trigonal Ta$_{2}$GeSeTe (P3m1, No. 156) was studied in rev-vdW-DF2 (remark: without LO-TO splitting), where its highest zone-center phonon frequency equals 269 cm-1.

Within SevenNet-0 (machine-learned potential), trigonal CaBeAsH (P3m1, No. 156) (remark: without LO-TO splitting) is found to have a highest zone-center phonon frequency of 1249 cm-1.

Within SevenNet-0 (machine-learned potential), LaAuIn5 (P4/mmm) (remark: without LO-TO splitting) is found to have a highest zone-center phonon frequency of 120 cm-1.

tetragonal MgY$_{3}$Al$_{2}$ (P4/mmm, No. 123) was studied in PET-MAD-S 1.6 (machine-learned potential) (remark: without LO-TO splitting), where its highest zone-center phonon frequency equals 236 cm-1.

tetragonal Ta$_{4}$VCr$_{5}$ (P4/mmm, No. 123) was studied in GGA-PBEsol (remark: without LO-TO splitting), where its highest zone-center phonon frequency equals 318 cm-1.

Within SevenNet-l3i5 (machine-learned potential), tetragonal Ca$_{2}$MgAsN (P4/mmm, No. 123) (remark: without LO-TO splitting) is found to have a highest zone-center phonon frequency of 538 cm-1.

Hf6ScGaN (F-43m) was studied in PET-OMat-S (machine-learned potential) (remark: without LO-TO splitting), where its highest zone-center phonon frequency equals 495 cm-1.

tetragonal Y$_{4}$AuCd (P4/mmm, No. 123) was studied in r²SCAN (remark: without LO-TO splitting), where its highest zone-center phonon frequency equals 141 cm-1.

oxammite (C$_{2}$H$_{10}$N$_{2}$O$_{5}$) (external pressure of 4 GPa) was studied in rVV10 (remark: without LO-TO splitting), where its highest zone-center phonon frequency equals 3200 cm-1.

Within PET-OMat-S (machine-learned potential), orthorhombic CoPtCuAl$_{3}$ (Cmmm, No. 65) (remark: without LO-TO splitting) is found to have a highest zone-center phonon frequency of 358 cm-1.

Within GGA-PBEsol, Zn2LaBiO6 (R-3) (remark: without LO-TO splitting) is found to have a highest zone-center phonon frequency of 590 cm-1.

KTlO (C2/m) (-3.6% uniaxial strain along [010]) was studied in GGA-PBEsol (remark: without LO-TO splitting), where its highest zone-center phonon frequency equals 365 cm-1.

Within GGA-PBEsol, rock-salt ScN (remark: without LO-TO splitting) is found to have a highest zone-center phonon frequency of 304 cm-1. When ScN (Fm-3m) is measured, the highest zone-centre phonon is 340.7 cm⁻¹ (film, spectroscopic ellipsometry).

orthorhombic Ni$_{5}$In$_{2}$ (Cccm, No. 66) was studied in PET-OMat-S (machine-learned potential) (remark: without LO-TO splitting), where its highest zone-center phonon frequency equals 265 cm-1.

Ag5Se2Cl (C2/m) was studied in GGA-PBEsol (remark: doubtful: it relaxed to a cell whose proportions differ from the given one's by over 8%; without LO-TO splitting), where its highest zone-center phonon frequency equals 222 cm-1.

monoclinic ZrTi$_{3}$Si$_{3}$Ge (Pm, No. 6) was studied in PET-MAD-S 1.6 (machine-learned potential) (remark: without LO-TO splitting), where its highest zone-center phonon frequency equals 428 cm-1.

Within rigid-ion Morse (force field), orthorhombic Mg$_{2}$Co$_{5}$O$_{7}$ (Imm2, No. 44) (remark: without LO-TO splitting) is found to have a highest zone-center phonon frequency of 659 cm-1.

Within PET-OMat-S (machine-learned potential), orthorhombic RuRh$_{4}$Si$_{5}$ (Cmmm, No. 65) (remark: without LO-TO splitting) is found to have a highest zone-center phonon frequency of 284 cm-1.

trigonal Ti$_{3}$Si$_{5}$C$_{8}$ (P3m1, No. 156) was studied in MACE-MPA-0 (machine-learned potential) (remark: without LO-TO splitting), where its highest zone-center phonon frequency equals 771 cm-1.

rhombohedral Ga$_{2}$Al$_{2}$B$_{3}$N$_{7}$ (R3m, No. 160) was studied in MACE-MPA-0 (machine-learned potential) (remark: without LO-TO splitting), where its highest zone-center phonon frequency equals 1131 cm-1.

tetragonal Au$_{2}$AgSn (P4/mmm, No. 123) was studied in GGA-PBEsol (remark: without LO-TO splitting), where its highest zone-center phonon frequency equals 155 cm-1.

CBr4N2S3 (Pna21) (at 1 GPa) was studied in rVV10 (remark: without LO-TO splitting), where its highest zone-center phonon frequency equals 1294 cm-1.

Within PET-MAD-S 1.6 (machine-learned potential), RbIF6 (R-3m) (remark: without LO-TO splitting) is found to have a highest zone-center phonon frequency of 576 cm-1.

Within GGA-PBEsol, BePb3S4 (I-42m) (remark: without LO-TO splitting) is found to have a highest zone-center phonon frequency of 430 cm-1.

Within SevenNet-0 (machine-learned potential), monoclinic RbBe$_{4}$As$_{2}$P (C2/m, No. 12) (remark: without LO-TO splitting) is found to have a highest zone-center phonon frequency of 539 cm-1.

Within SevenNet-0 (machine-learned potential), TiFe2In (P4/mmm) (remark: doubtful: it relaxed to a cell whose proportions differ from the given one's by over 8%; without LO-TO splitting) is found to have a highest zone-center phonon frequency of 226 cm-1.

orthorhombic Bi$_{5}$As$_{4}$S (Immm, No. 71) was studied in PET-OMat-S (machine-learned potential) (remark: without LO-TO splitting), where its highest zone-center phonon frequency equals 169 cm-1.

Within PET-OMAD-S (machine-learned potential), As3Al5N7P (P3m1) (remark: without LO-TO splitting) is found to have a highest zone-center phonon frequency of 811 cm-1.

orthorhombic Sn$_{3}$SiO$_{8}$ (C222, No. 21) was studied in GGA-PBEsol (remark: without LO-TO splitting), where its highest zone-center phonon frequency equals 830 cm-1.

monoclinic Fe$_{2}$Ru$_{2}$Pt$_{4}$Ni$_{5}$ (Cm, No. 8) was studied in PET-OMat-S (machine-learned potential) (remark: without LO-TO splitting), where its highest zone-center phonon frequency equals 253 cm-1.

Within PET-OMat-S (machine-learned potential), rhombohedral K$_{4}$CdAsP (R3m, No. 160) (remark: without LO-TO splitting) is found to have a highest zone-center phonon frequency of 315 cm-1.

Within r2SCAN+D3(BJ), triclinic C$_{14}$N$_{2}$H$_{6}$SeS (P1, No. 1) (external pressure of 4.5 GPa) (remark: without LO-TO splitting) is found to have a highest zone-center phonon frequency of 3280 cm-1.